GFN1-xTB (tight binding) run on α-Sn [No. 227], -0.75% biaxial strain in the (001) plane finished: cell volume per atom = 34.3 Å³/atom; vs observed: unstrained Sn (Fd-3m): volume 34.19 Å³/atom (diffraction)
optB88-vdW run on trigonal WSSe [No. 164] finished: cell volume per atom = 19.9 Å³/atom
PBEsol run on hexagonal CaNi2Si [No. 194] finished: calculated bandgap energy = 0.00 eV
r2SCAN run on cubic WO3 [No. 221], +1.2% uniaxial strain along [111] finished: lowest Γ-point phonon frequency excluding acoustic modes (imaginary reported as negative) = -282.1 cm^-1
PBE+U run on CoMnO3 [R-3] finished: formation energy = -1.66 eV atom⁻¹
PBE run on CsSn2Cl5 [I4/mcm], +2% biaxial strain in the (001) plane, other dimensions held finished: average nearest-neighbor distance = 2.783 Å, shortest center-to-vertex distance in the Cs coordination polyhedron = 3.728 Å, longest Cs–X distance (X = first-shell neighbor) = 3.891 Å
LDA run on AuO2 [Cmcm], +3% biaxial strain in the (001) plane finished: calculated bandgap energy = 0.00 eV
AM05 run on tetragonal CdPbBi2 [No. 115], at 2 GPa finished: density of states within about 0.2 eV of the Fermi energy = 0.247 states/eV per atom, Fermi-surface average of v_F = 5.259 10⁵ m/s
SevenNet-l3i5 (machine-learned potential) run on hexagonal TiMoN2 [No. 194], at 4 GPa finished: cell volume per atom = 9.9 Å³/atom
SevenNet-l3i5 (machine-learned potential) run on trigonal HfWN2 [No. 164] (remark: without LO-TO splitting) finished: highest Γ-point phonon frequency = 478 cm^-1
PBE run on monoclinic W3GeSi5 [No. 8], +1.5% uniaxial strain along [010] (remark: doubtful) finished: density of states within about 0.2 eV of the Fermi energy = 0.100 states/eV per atom
PBEsol run on CuAu-ordered CuInSe2, at 2 GPa finished: cell volume per atom = 23.4 Å³/atom; vs observed: CuInSe2 (I-42d) at ambient pressure: volume 24.26 Å³/atom (diffraction)
PBE run on rhombohedral TaNb3Co8 [No. 160], +2% biaxial strain in the (0001) plane finished: lattice constant a = 4.847 Å, c-axis length = 22.96 Å, mass per unit volume = 9.929 g cm⁻³, average nearest-neighbor distance = 2.496 Å, shortest center-to-vertex distance in the Ta coordination polyhedron = 2.772 Å, longest Ta–X distance (X = first-shell neighbor) = 2.972 Å
PET-OMAD-S (machine-learned potential) run on KW2Se4 [Fd-3m], at 3 GPa finished: cell volume per atom = 24.0 Å³/atom
SevenNet-l3i5 (machine-learned potential) run on hexagonal KScSiO4 [No. 173] finished: cell volume per atom = 17.5 Å³/atom
PBEsol run on tetragonal Li2HfVO4 [No. 123] finished: density of states within about 0.2 eV of the Fermi energy = 0.261 states/eV per atom, spin polarisation near the Fermi level = 45.67 %, highest spin moment of any atom = 1.697 Bohr magnetons
SevenNet-l3i5 (machine-learned potential) run on monoclinic NiMnV2O7 [No. 5] finished: K_0 = 107 GPa
PBE run on monoclinic WMo7 [No. 10] finished: density of states within about 0.2 eV of the Fermi energy = 0.640 states/eV per atom
r2SCAN run on hexagonal MnRhAs [No. 189] finished: density of states within about 0.2 eV of the Fermi energy = 0.617 states/eV per atom, spin polarisation near the Fermi level = -22.56 %, highest spin moment of any atom = 3.958 Bohr magnetons; vs observed: ordered moment 3.55 μB (for Mn, roughly, at 6 K, by neutron diffraction)
r2SCAN run on rock-salt VO [No. 225] finished: cell volume per atom = 9.1 Å³/atom; vs observed: volume 8.57 Å³/atom (diffraction)
PET-MAD-S 1.6+D3(BJ) (machine-learned potential) run on orthorhombic HfSnO4 [No. 65] (remark: without LO-TO splitting) finished: highest Γ-point phonon frequency = 786 cm^-1
MACE-MPA-0 (machine-learned potential) run on defect chalcopyrite ZnGa2S4 finished: formation energy = -0.75 eV atom⁻¹
r2SCAN run on tetragonal TaTiN [No. 129] finished: density of states within about 0.2 eV of the Fermi energy = 0.788 states/eV per atom
PBE run on orthorhombic Ta3NbC4 [No. 65] finished: formation energy = -0.64 eV atom⁻¹